When a sheet of α-Hg2MoO4 (C2/c) (2 layers) is calculated with LDA, the VBM depth below vacuum is 6.58 eV.
We ran r²SCAN+rVV10 on the neutral V(Ta) defect (site 1 of 2) in Ta3NbC4 (R-3m) (relative to the pure elements, supercell of 32 atoms) (remark: doubtful: it includes the strain energy of another functional's geometry) and found that its defect formation enthalpy ΔHf is 4.45 eV.
When SnGe3 (P3m1) is calculated with GGA-PBEsol, the a is 4.154 Å, the length of lattice vector c is 6.875 Å, the mass per unit volume is 5.440 g/cm^3, the mean nearest-neighbour (NN) spacing is 2.514 Å and the minimum interatomic distance excluding H atoms is 2.472 Å.
When Ga3Al2PAs4 (R3m) is calculated with LDA, the stiffness matrix element C13 is 37.24 GPa, the stiffness matrix element C33 is 155.9 GPa, the stiffness matrix element C44 is 40.78 GPa, the ν_VRH is 0.249 and the empirically estimated Vickers hardness is 6.987 GPa.
When the (11-20) face of hexagonal MoP (slab thickness = 9.7 Å) is calculated with LDA (remark: doubtful: it includes the strain energy of another functional's geometry), the E_surf is 2.92 J m⁻².
When InN (P63mc) is measured, the electron affinity is 5.8 eV (approximate). We ran r²SCAN on the (110) face of zinc-blende InN (slab thickness = 7.1 Å) and found that its electron affinity is 4.61 eV.
When a neutral Co-on-Ge antisite in Co4GeSi3 (R3) (32-atom cell, from the pure elements) is calculated with GGA-PBEsol, the defect formation enthalpy ΔHf is 1.32 eV.
When Hf4Zr3IrSi8 (Pm) is calculated with GGA-PBEsol, the V/N is 16.5 Å3/atom.
When Co2Cu (I4/mmm) is calculated with GGA-PBE, the net magnetization is 1.07 μB per atom.
When In4Te3S3 (P1) is calculated with GGA-PBEsol, the conduction-band effective mass is 0.13 m₀.
When WMoGeSi3 (Amm2) is calculated with r²SCAN, the V/N is 13.8 Å3/atom.
As measured, ZrS2 (P-3m1) has an ionisation energy of 6.9 eV (single crystal, (001) face, photoemission threshold). We ran GGA-PBEsol on the (010) face of ZrS2 (P21/c) (slab thickness = 12.7 Å) and found that its VBM depth below vacuum is 4.14 eV.
We ran LDA on the N(C) defect in HfTaC2 (R-3m) (7.14% N substitution) and found that its a is 3.170 Å, its length of lattice vector c is 15.59 Å, its mean distance between the dopant and its 6 nearest neighbours is 2.260 Å and its ΔV_atom/V_atom is -0.383 %.
When Cu substituting for Zn (site 1 of 3) in CdZn3O4 (Pm) (1 in 12) is calculated with GGA-PBEsol, the a is 5.329 Å, the b-axis length is 3.290 Å, the length of lattice vector c is 5.820 Å, the mean distance between the dopant and its 4 nearest neighbours is 1.983 Å and the ΔV_atom/V_atom is -0.171 %.
When the Fe(Ga) defect in In2GaP2Sb (P3m1) (on 1 of 4 sublattice sites) is calculated with GGA-PBEsol (remark: doubtful), the energy of substitution is 1.34 eV.
When the Li(Ag) defect (site 4 of 4) in Ag9In2Sn (P2/m) (on 1 of 18 sublattice sites) is calculated with GGA-PBEsol, the a is 5.942 Å, the b-axis length is 4.030 Å, the length of lattice vector c is 9.398 Å, the mean distance between the dopant and its 12 nearest neighbours is 2.919 Å and the ΔV_atom/V_atom is -0.434 %.
When BaSnO2 (P21/c) is calculated with LDA (remark: doubtful: it includes the strain energy of another functional's geometry), the E_f is -2.28 eV/atom.
When the As(S) defect in BaAg2S2 (C2/m) (-3% equibiaxial strain parallel to (10-10), As doping level 8.33%) is calculated with GGA-PBEsol, the a is 7.700 Å, the b-axis length is 4.185 Å, the length of lattice vector c is 6.933 Å, the mean distance between the dopant and its 4 nearest neighbours is 2.576 Å and the ΔV_atom/V_atom is 0.502 %.
We ran rev-vdW-DF2 on a sheet of ScFeCl6 (R3) (2 layers) and found that its maximum local spin moment is 3.830 Bohr magnetons.
When the (11-20) face of Sc4CdPb (P-6m2) (slab thickness = 7.5 Å) is calculated with GGA-PBE, the calculated energy band gap is 0.00 eV.
When GaSc2SbSeTe5 (Pm) is calculated with SevenNet-0 (machine-learned potential), the B0 is 9 GPa.
We ran GGA-PBEsol on the (11-20) face of ScInAl2N4 (P3m1) (slab thickness = 5.0 Å) and found that its E_surf is 1.71 J m⁻².
Measurements on bulk BN (h-BN, P63/mmc) find a band gap of 6.1 eV. When the (10-10) face of w-BN (slab thickness = 6.6 Å) is calculated with non-SCC DFTB+LJ (tight binding), the calculated energy band gap is 3.78 eV.
When the (11-20) surface of CoFe (P-6m2) (5.0 Å film) is calculated with r²SCAN, the density of states within about 0.2 eV of the Fermi energy is 0.829 states/eV per atom and the maximum local spin moment is 3.081 Bohr magnetons.
When the neutral V(Al) defect (site 3 of 7) in Al7AsSb6 (R3m) (relative to the pure elements, supercell of 42 atoms) is calculated with LDA (remark: doubtful: it includes the strain energy of another functional's geometry), the defect formation enthalpy ΔHf is 3.15 eV.
We ran GGA-PBEsol on α-PbO2-type GeO2 (Pbcn) and found that its conduction-band effective mass is 0.22 m₀.
We ran r²SCAN+rVV10 on the P(Se) defect in WSeTe (P63mc) (on 1 of 8 sublattice sites) (remark: doubtful: it includes the strain energy of another functional's geometry) and found that its energy of substitution is 1.09 eV.
When Zn6Se3TeS2 (P2) is calculated with MACE-MPA-0 (machine-learned potential), the G_VRH is 27.28 GPa, the E_Hill is 71.17 GPa, the maximum zone-centre phonon frequency ω_max of the modelled cell is 254.5 cm⁻¹, the E_mix (ref. Zn2SeTe and Zn2SeS, both P2) is 12.85 meV per atom, the ν_VRH is 0.304 and the polycrystalline longitudinal elastic wave velocity vl is 4.267 km s⁻¹.
As measured, the (110) surface of ZnS (F-43m) has an electron affinity of 3.8 eV ((110) face, photoemission ionisation energy minus band gap). We ran GGA-PBEsol on the (110) face of zinc-blende ZnS (F-43m) (slab thickness = 3.8 Å) and found that its electron affinity is 3.25 eV.
We ran r²SCAN on a (010)-oriented film of Zr3RuW2Si3 (~12 Å thick ({10-10} of the parent hexagonal lattice)) and found that its density of states within about 0.2 eV of the Fermi energy is 0.687 states/eV per atom.
We ran LDA on a 2D slab of WMoS4 (Cm) (1 monolayer) and found that its directional harmonic mean hole mass ⟨1/mh*⟩⁻¹ is 0.500 m₀.
We ran GGA-PBE on the Nb(Hf) defect in Li2HfWO6 (R3) (on 1 of 4 sublattice sites) and found that its calculated largest energy gap near the Fermi level is 2.724 eV and its calculated energy gap between occupied and unoccupied states is 0.000 eV.